Calculated properties

RPBE predicts that a (010)-oriented surface of orthorhombic HfWO4 (hafnium tungsten oxide) (space group Cmmm, #65) (10.5 Å film) has a workfunction of 3.18 eV. r²SCAN gives the point defect S_C (site 2 of 2) in rhombohedral Hf4C3N (space group R-3m, #166) (1 in 12) (remark: doubtful) an energy of substitution of 0.30 eV. In experiments on Sb2Se3 (orthorhombic, Pbnm setting, Pnma), the ionisation energy is 5.13 eV ((100) face, XPS valence band edge and secondary electron cut-off). PBE+D3(BJ) gives a sheet of orthorhombic Sb2Se3 (space group Pnma, #62) (1 layer) an E_vac − E_VBM of 5.16 eV. LDA gives the point defect V_Ni⁰ in cubic intermetallic Ti2MoNi (space group Fm-3m, #225) (32-atom cell) a density of states within about 0.4 eV of the Fermi energy of 0.704 states/eV per atom.